ThNBr (space group P4/nmm), -0.5% biaxial strain in the (001) plane
functional: HSE
remark: doubtful: it relaxed to a cell whose proportions differ from the given one's by over 8%
calculated minimum direct band gap: 4.193 eV
E_strain: 0.641 meV atom⁻¹
average of the two in-plane principal stresses (tension taken as positive): -0.860 GPa

Mg2CdZn3O6 (space group P3m1)
functional: r²SCAN
calculated energy band gap: 1.95 eV

MgAgZn2 (space group Cmmm)
functional: BEEF-vdW
calculated energy band gap: 0.00 eV

Au4Se4BrCl3 (space group P1)
functional: DFT-LDA
m_e*: 0.29 m_e

Y2PdRh (space group P4/mmm)
functional: BEEF-vdW
remark: doubtful
intraband plasma energy for polarisation parallel to the basal plane: 5.135 eV

MgCd2ZnSO3 (space group Pm)
functional: MACE-MPA-0 (machine-learned potential)
compression modulus: 84 GPa

AgCuSn (space group I4/mmm)
functional: LDA (VWN)
electronic density of states near the Fermi level (within about 0.2 eV): 0.324 states/eV per atom

NiCu2In4 (space group R-3m)
functional: r²SCAN
remark: without LO-TO splitting
highest phonon wavenumber at q = 0 (without LO–TO splitting): 237 cm-1

GaAlP2 (space group I-42d)
functional: PBEsol+D3(BJ)
remark: doubtful: it includes the strain energy of another functional's geometry
E_form: -0.43 eV per atom

Ti5W3 (space group P4/mmm)
functional: r²SCAN+SOC
volume per atom: 16.4 Å³/atom

Cu4As (space group I4/m), uniaxial strain ε = +2.4% along [110]
functional: HSE
electronic density of states near the Fermi level (within about 0.2 eV): 0.239 states/eV per atom
E_strain: 1.580 meV atom⁻¹
uniaxial normal stress (compression negative): 1.447 GPa

Sr2CN2ClBr (space group Cm)
functional: DD-r²SCANH
calculated minimum direct band gap: 7.316 eV

Ca2CdO3 (space group Immm)
functional: GGA-PBEsol
compression modulus: 123 GPa

NaAuF4 (space group I4/mcm)
functional: SevenNet-l3i5 (machine-learned potential)
volume per atom: 14.8 Å³/atom
lab value: volume 13.90 Å³/atom (diffraction)

TiV3C2N2 (space group I4/mmm)
functional: r²SCAN-L
electronic density of states near the Fermi level (within about 0.2 eV): 0.638 states/eV per atom

Ti4CuAgAl6 (space group C2/m)
functional: SCAN
electronic density of states near the Fermi level (within about 0.4 eV): 0.480 states/eV per atom

TiSi3C4 (space group P3m1)
functional: DFT-LDA
reciprocal of the direction-averaged inverse hole effective mass: 0.738 m_e

Ta2RhPd (space group P4/mmm)
functional: r²SCAN
electronic density of states near the Fermi level (within about 0.2 eV): 0.750 states/eV per atom
mean Fermi velocity ⟨v_F⟩: 5.044 10⁵ m/s
isotropically averaged Drude plasma energy: 6.328 eV
intraband plasma energy for polarisation parallel to the basal plane: 6.472 eV
free-carrier plasma energy in the c direction: 6.030 eV
⟨ρλ⟩ (orientational average): 7.281 10⁻¹⁶ Ω m²

NiAuSn (space group I4/mmm)
functional: HSE
calculated energy band gap: 0.00 eV

Sr2GeI6 (space group R-3m)
functional: DFT-LDA
calculated energy band gap: 1.54 eV

TaTiC (space group Cm)
functional: PET-OMat-S (machine-learned potential)
E_form: -0.63 eV per atom

LaAg3AuIn (space group R3m)
functional: GGA-PBEsol
Debye temperature (elastic): 230.1 K

BaCa3CdTe5 (space group Cm), constrained to the BaSrCa3Te5 lattice
functional: r²SCAN
remark: without LO-TO splitting
highest phonon wavenumber at q = 0 (without LO–TO splitting): 182 cm-1

NaTlSe2S (space group Cm)
functional: WC
volume per atom: 26.2 Å³/atom

Ba3Sr3As2PBr3 (space group Cm), +3.6% biaxial strain parallel to (010), zero out-of-plane strain
functional: r²SCAN
E_strain: 17.61 meV atom⁻¹
average of the two in-plane principal stresses (tension taken as positive): 2.019 GPa

Ca2Pd3Cu (space group R-3m), constrained to the Ca2Pd3Ag lattice
functional: r²SCAN
e-ph resistivity at room temperature (I ∥ ab): 13.42 μΩ-cm
phonon contribution to the c-axis resistivity at room temperature: 9.493 μΩ-cm
total EPC strength λ: 0.172
electron mean free path at room temperature: 15.04 nm

BaCoS2O8 (space group C2/m)
functional: HISS
remark: without LO-TO splitting
highest phonon wavenumber at q = 0 (without LO–TO splitting): 1299 cm-1

Mg2Sn3O8 (space group C2/m)
functional: HSE
calculated energy band gap: 4.16 eV

Ti3Ru3GeSi2 (space group P-62m)
functional: MS2
electronic density of states near the Fermi level (within about 0.2 eV): 0.542 states/eV per atom

RbLiCd3O4 (space group Cm)
functional: r²SCAN
remark: without LO-TO splitting
highest phonon wavenumber at q = 0 (without LO–TO splitting): 519 cm-1

Cu2CdGeTe4 (space group I-42m), +0.8% uniaxial strain along [001]
functional: HSE
calculated minimum direct band gap: 0.733 eV
E_strain: 0.220 meV atom⁻¹
uniaxial normal stress (compression negative): 0.306 GPa

Fr2RbBiH2F4 (space group I4/mmm)
functional: GGA-PBEsol
volume per atom: 23.4 Å³/atom